compound; space group; system; method; remark; highest optical phonon frequency at Γ [1/cm]; measured
LuAu4In; Cmmm; -; PBEsol; without LO-TO splitting; 145; -
SnWS3Se; P3m1, No. 156; -; r2SCAN+rVV10; without LO-TO splitting; 367; -
LiCa2AgBr6; R3, No. 146; -; PET-OMat-S (machine-learned potential); without LO-TO splitting; 215; -
Sc2AgGa3; P3m1, No. 156; -; r²SCAN; without LO-TO splitting; 238; -
W3MoS3Se5; P3m1, No. 156; 4.5 GPa; PET-MAD-S 1.6+D3(BJ) (machine-learned potential); without LO-TO splitting; 425; -
YScGa2N4; P4/mmm, No. 123; at the lattice parameters of YScIn2N4; PBEsol; without LO-TO splitting; 504; -
ZrTaSi; I4/mmm, No. 139; shear strain of +1.5% between the [001] and [100] directions; HSE12; without LO-TO splitting; 361; -
Pt6Ge2Si; P-62m, No. 189; -; PBEsol; without LO-TO splitting; 327; -
half-Heusler ZrPdSn; -; (111)-plane biaxial strain: -1%; PBEsol; without LO-TO splitting; 207; -
V2Fe; Fmmm, No. 69; -; r²SCAN; "doubtful; without LO-TO splitting"; 284; -
CaPtSiGe2; I4mm, No. 107; (110)-plane biaxial strain: +1.2%; PBEsol; without LO-TO splitting; 375; -
RhAsSe; P2_13, No. 198; 10 GPa; PBEsol; without LO-TO splitting; 306; -
RuN2; Pnnm, No. 58; 6 GPa; HSE06; without LO-TO splitting; 1083; -
YRhIn2; Cmcm, No. 63; -; PBEsol; without LO-TO splitting; 184; -
Ba3Lu4O9; R-3; -; PBEsol; without LO-TO splitting; 690; -
NbCo2Pt; Fm-3m, No. 225; -; SevenNet-0 (machine-learned potential); without LO-TO splitting; 142; -
BaSiO3; Pm-3m; on the lattice of SrSiO3; B3PW91; without LO-TO splitting; 622; -
β-WB; -; ε_[010] = +2.4%, uniaxial; PBEsol; without LO-TO splitting; 708; -
Y2GaTe; R-3m, No. 166; -; PBEsol; without LO-TO splitting; 201; -
SiC; Cmmm, No. 65; 9 GPa; rev-vdW-DF2; "doubtful: the k-mesh, or the interpolation on it, may be too coarse; without LO-TO splitting"; 1443; SiC (3-layer polytype, F-43m) at ambient pressure: highest zone-centre phonon 795 cm⁻¹ (Raman)
Ga3BP3Sb; Amm2; -; r2SCAN+D3(BJ); without LO-TO splitting; 616; -
ordered In0.5Al0.5S; I4/mcm, No. 140; -; r²SCAN; without LO-TO splitting; 520; -
In4Al2NP5; Pm, No. 6; -; PBEsol; without LO-TO splitting; 493; -
Zr3SSeTe4; P3m1, No. 156; -; rVV10; without LO-TO splitting; 267; -
Cs2SeF2Cl4; I4/mmm; +0.75% uniaxial strain along [110]; PBEsol; without LO-TO splitting; 449; -
ordered Hf0.5Ti0.5Au; P4mm, No. 99; (001)-plane biaxial strain: -0.75%; r²SCAN; without LO-TO splitting; 255; -
hexagonal Mn3Ge; P63/mmc; -; PBEsol; without LO-TO splitting; 311; -
ZnCd4S2Te3; R3m, No. 160; -; r²SCAN; without LO-TO splitting; 305; -
MgZnPbSnSe4; P2/m, No. 10; -; PBEsol; without LO-TO splitting; 216; -
Na2CsNbO4; I-42m; -3% biaxial strain in the (001) plane; PBEsol; without LO-TO splitting; 809; -
HgSn2ZnTe4; C2/m, No. 12; -; r²SCAN; without LO-TO splitting; 132; -
Hf2AlSi2; Immm, No. 71; -; SG4; without LO-TO splitting; 457; -